Simulation summary

La₂AlSn [Amm2]
functional: HSE
volume per atom: 30.9 Å3/atom

TiCoNiZn [F222]
functional: PET-OMat-S (machine-learned potential)
volume per atom: 12.4 Å3/atom

MgRh₅ [R32], under 12 GPa
functional: GGA-PBEsol
volume per atom: 13.2 Å3/atom

Ti₂AgAl₈ [P4/mmm]
functional: SevenNet-0 (machine-learned potential)
volume per atom: 16.6 Å3/atom

Ge [I4/mmm]
functional: vdW-DF3-opt1
volume per atom: 18.5 Å3/atom
lab value: Ge (Fd-3m): volume = 22.64 Å³/atom (298 K, diffraction)

MoSi₂C₃ [P3m1]
functional: r²SCAN
volume per atom: 11.2 Å3/atom

CdBr₃ [C2]
functional: PET-OMAD-S (machine-learned potential)
volume per atom: 36.2 Å3/atom

Zr₂ZnIn [Cmmm]
functional: LDA
volume per atom: 19.1 Å3/atom

MgZnCdSeTe₂ [C2]
functional: PET-OMat-S (machine-learned potential)
volume per atom: 30.9 Å3/atom

WMoRu₄Cu₂ [Amm2]
functional: PET-OMAD-S (machine-learned potential)
volume per atom: 13.3 Å3/atom

Sn₂Si₃ [Imm2]
functional: r²SCAN
volume per atom: 25.6 Å3/atom

Sr₄Te₃S [Pm3̄m]
functional: r²SCAN
volume per atom: 35.5 Å3/atom

SrCu₂Al [C2/m]
functional: HSE
volume per atom: 21.6 Å3/atom

SrCuSb [P6̄m2]
functional: MACE-MPA-0 (machine-learned potential)
volume per atom: 27.0 Å3/atom

TaMoC₂ [P6̄]
functional: SOGGA
volume per atom: 11.2 Å3/atom

FeCd₂Ag [P4/mmm], (001) plane strained biaxially by +3%
functional: r²SCAN
volume per atom: 17.7 Å3/atom

CaCu4In [F-43m]
functional: PBEsol+D3(BJ)
volume per atom: 14.5 Å3/atom

SrPbSn2O6 [Imm2]
functional: MACE-MPA-0 (machine-learned potential)
volume per atom: 13.9 Å3/atom

TaTiC₂ [Pmmn]
functional: r²SCAN
volume per atom: 10.7 Å3/atom

W₃SnS₇Se [P3m1]
functional: BEEF-vdW
volume per atom: 21.1 Å3/atom

MgZnGe₂As₄ [I4̄]
functional: GGA-PBEsol
volume per atom: 23.5 Å3/atom

Pb4SnTe5 [R-3m], -2% biaxial strain in the (0001) plane
functional: MACE-MPA-0 (machine-learned potential)
volume per atom: 34.2 Å3/atom

B₄PAsSb₂ [R3m]
functional: PET-OMAD-S (machine-learned potential)
volume per atom: 15.1 Å3/atom

Ca₂PF [Pmmn]
functional: r2SCAN+D3(BJ)
volume per atom: 20.8 Å3/atom

rutile SnO₂ [P4₂/mnm]
functional: HISS
volume per atom: 11.8 Å3/atom
lab value: volume = 11.91 Å³/atom (diffraction)

MoSi₂ [P4/mmm]
functional: r²SCAN
volume per atom: 16.3 Å3/atom
lab value: MoSi2 (I4/mmm): volume = 13.42 Å³/atom (diffraction)

Cu7Sn [Fm-3m]
functional: GGA-PBEsol
volume per atom: 12.6 Å3/atom

Nb₃Mn₂Fe [P4/mmm]
functional: GGA-PBEsol
volume per atom: 13.9 Å3/atom

TlCu2InCl6 [R-3], at 2 GPa
functional: PET-OMat-S (machine-learned potential)
volume per atom: 25.9 Å3/atom

FrAlS₂ [C2/c]
functional: PET-MAD-S 1.6+D3(BJ) (machine-learned potential)
volume per atom: 32.2 Å3/atom

LuScIn₄S₈ [C2/m]
functional: HSE
volume per atom: 24.0 Å3/atom

LaZrCu₂Sb₂ [P3̄m1]
functional: AM05
volume per atom: 21.1 Å3/atom